Computed values

Crystal & Space group & Theory & Remark & Result & measured \\
\hline
cubic CrLi$_{4}$F$_{7}$ & F$\bar{4}$3m, cubic & r2SCAN+U & the magnetic order is undecided & total magnetic moment per atom 0.25 Bohr magnetons per atom & - \\
hexagonal ZnLiSb & - & DFT-HSE06 & - & calculated energy band gap 1.01 eV & - \\
cubic RbAsF$_{6}$ & Fm$\bar{3}$m, cubic & PBE0 & - & mean atomic volume 23.8 A^3/atom & - \\
cubic Ga$_{2}$Eu & Fd$\bar{3}$m, cubic & DFT-PBE & - & mean atomic volume 21.5 A^3/atom & Ga2Eu (Imma): volume 22.42 Å³/atom (diffraction) \\
tetragonal AlSc & P4/mmm, tetragonal & DFT-r2SCAN & - & ρ$_{calc}$ 3.09 g/cm3; energy relative to the most stable decomposition products 6 meV per atom; cohesive energy E$_{c}$ 4.28 eV atom⁻¹; Fermi-level density of states 0.53 per eV per atom & - \\
rhombohedral Na$_{2}$K$_{3}$Se$_{4}$I & R$\bar{3}$m, rhombohedral & r2SCAN+rVV10 & - & calculated energy band gap 1.09 eV & - \\
beta-Fe$_{2}$O$_{5}$P & - & DFT-r2SCAN & - & maximum altermagnetic spin splitting 0.54 eV; average AM spin splitting 0.198 eV; E(lowest non-altermagnetic order) − E(lowest altermagnetic order) 40.0 meV per magnetic atom & - \\
orthorhombic MnF$_{4}$ & Pmmn, orthorhombic & r2SCAN+U & - & maximum local magnetic moment 2.38 μB; saturation magnetization 0.00 T; energetic preference for ferromagnetism over the lowest-lying alternative ordering -1 meV per magnetic atom & - \\